Simulation summary

PtZn2 (space group I4/mmm), fixed PtAu2 cell
functional: PBEsol
density of states within about 0.2 eV of the Fermi level: 0.352 states/eV per atom
Drude plasma energy (mean over directions): 7.161 eV
Drude plasma energy (in the basal plane): 6.263 eV
Drude plasma energy (along c): 8.682 eV
resistivity times mean free path, ρλ (mean over directions): 10.08 10⁻¹⁶ Ω m²
resistivity times mean free path, ρλ (in the basal plane): 12.42 10⁻¹⁶ Ω m²

V5Au (space group Cmmm)
functional: r2SCAN+SOC
volume: 13.8 Å³ per atom

Cu2ThBr6 (space group P-31m)
functional: HSE06+D3(BJ)
remark: doubtful: the cell is unstable against strain in DFT
elastic constant C44: 6.99 GPa
Poisson's ratio (Hill average): 0.354

Ag3Cd (space group Pm-3m)
functional: HSE06
remark: doubtful: the k-mesh, or the interpolation on it, may be too coarse
density of states within about 0.2 eV of the Fermi level: 0.279 states/eV per atom
mean Fermi velocity: 12.60 10⁵ m/s

RhNi2Zn3 (space group P4/mmm)
functional: MACE-MPA-0 (machine-learned potential)
elastic constant C44: 94.73 GPa
Poisson's ratio (Hill average): 0.332

Sn2GeSe6 (space group R-3)
functional: LDA
remark: doubtful: the gap is so narrow that the bands may be inverted
hole mass (harmonic mean over directions): 0.376 m_e

VPt (space group P4/mmm), +2% uniaxial strain along [001]
functional: PBEsol+D3(BJ)-ATM
volume: 13.6 Å³ per atom
expt.: unstrained VPt (P4/mmm): volume = 14.08 Å³/atom (diffraction)

Zr2C (space group P4_2/mnm)
functional: PBEsol
density of states within about 0.2 eV of the Fermi level: 0.727 states/eV per atom
Drude plasma energy (mean over directions): 4.033 eV
Drude plasma energy (in the basal plane): 3.924 eV
Drude plasma energy (along c): 4.243 eV
resistivity times mean free path, ρλ (mean over directions): 12.28 10⁻¹⁶ Ω m²
resistivity times mean free path, ρλ (in the basal plane): 12.74 10⁻¹⁶ Ω m²

Pd2CuAl3 (space group P4/mmm)
functional: PBEsol
resistivity at 300 K: 9.3 μΩ cm

Ti2GaGe3 (space group Amm2), (001) plane strained biaxially by +2.4%
functional: HSEsol
remark: doubtful: the k-mesh, or the interpolation on it, may be too coarse
density of states within about 0.2 eV of the Fermi level: 0.247 states/eV per atom

Mg3Ge2CN6 (space group C2/m)
functional: TASK
mean electron mass: 0.55 electron masses

Hg4SeTe3 (space group Amm2)
functional: TASK
theoretical band gap: 0.00 eV